First-principles data

We ran r2SCAN+rVV10 on Ca2P6O17 (P21) and found that its magnetic moment per atom is 0.00 μB/atom.

We ran r2SCAN on Cu24MnSn3W4S32 (I-42m) and found that its magnetic moment per atom is 0.05 μB/atom.

We ran HSE06 on CdV2O6 (C2/m) and found that its magnetic moment per atom is 0.00 μB/atom.

We ran r2SCAN on ThGa2 (P6/mmm, No. 191) and found that its magnetic moment per atom is 0.00 μB/atom.

When Mg4TiN4 (P-1, No. 2) is calculated with r2SCANh, the magnetic moment per atom is 0.00 μB/atom.

We ran r2SCAN+rVV10 on ZnInAsSe (R3m, No. 160) and found that its magnetic moment per atom is 0.00 μB/atom.

When CaCrO4·H2O (Pbca) is calculated with PBE0, the magnetic moment per atom is 0.00 μB/atom.

We ran r2SCAN+D4 on α-GeS and found that its magnetic moment per atom is 0.00 μB/atom.

We ran r2SCAN on YSi (Pnma, No. 62) and found that its magnetic moment per atom is 0.00 μB/atom.

When CaCdW2O8 (I-4, No. 82) is calculated with HSE06, the magnetic moment per atom is 0.00 μB/atom.

When IrPt5 (P-3m1, No. 164) is calculated with r2SCAN, the magnetic moment per atom is 0.00 μB/atom.

We ran r2SCAN+rVV10 on double perovskite Sr2MgWO6 (I4/m, No. 87) and found that its magnetic moment per atom is 0.00 μB/atom.

We ran r2SCAN+rVV10 on FeNbSe3 (P2_1/m, No. 11) and found that its magnetic moment per atom is 0.00 μB/atom.

When BaMg6Si2 (C2/m, No. 12) is calculated with r2SCAN, the magnetic moment per atom is 0.00 μB/atom.

We ran r2SCAN+rVV10 on Bi4GeTe6S (P-3m1) and found that its magnetic moment per atom is 0.00 μB/atom.

When ZrTaSi (I4/mmm, No. 139) is calculated with PBEsol, the magnetic moment per atom is 0.00 μB/atom.

When D019 MoIr3 is calculated with r2SCAN, the magnetic moment per atom is 0.00 μB/atom.

When BaGd2ZnO5 (Pnma, No. 62) is calculated with r2SCAN (remark: the magnetic order is undecided), the magnetic moment per atom is 0.00 μB/atom.

We ran r2SCAN on Sr6Cd5 (Immm, No. 71) and found that its magnetic moment per atom is 0.04 μB/atom.

When scheelite SrWO4 is calculated with HSE06, the magnetic moment per atom is 0.00 μB/atom.

We ran r2SCAN on Ca12V7ReO32 (P1, No. 1) (remark: the magnetic order is undecided) and found that its magnetic moment per atom is 0.04 μB/atom.

We ran LDA on Ta2AlC (P63/mmc) and found that its magnetic moment per atom is 0.00 μB/atom.

When FeB-type LaSi is calculated with r2SCAN+rVV10, the magnetic moment per atom is 0.00 μB/atom.

When Ac6IrO12 (R-3) is calculated with r2SCAN, the magnetic moment per atom is 0.00 μB/atom.

We ran r2SCAN on Pb15Zr16RuO48 (P1) (remark: the magnetic order is undecided) and found that its magnetic moment per atom is 0.03 μB/atom.

When CaNi3Al2 (Cmmm, No. 65) is calculated with r2SCAN, the magnetic moment per atom is 0.00 μB/atom.

We ran r2SCAN+U on PbCo15(CO3)16 (R-3, No. 148) and found that its magnetic moment per atom is 0.04 μB/atom.

When Mg4Zn12Se15S (Cm) is calculated with r2SCANh, the magnetic moment per atom is 0.00 μB/atom.

When La2Au12Ga7 (P-3, No. 147) is calculated with r2SCAN, the magnetic moment per atom is 0.00 μB/atom.

We ran HSEsol on Ca8Y7Bi8GaSe32 (Cm) and found that its magnetic moment per atom is 0.00 μB/atom.

When gamma′-Fe3NiN is calculated with r2SCAN+rVV10, the magnetic moment per atom is 1.77 μB/atom. As measured, it has a saturation moment per atom of 1.43 μB (powder).

We ran r2SCAN+rVV10 on Cs2AsTe3 (P2_1/c, No. 14) and found that its magnetic moment per atom is 0.00 μB/atom.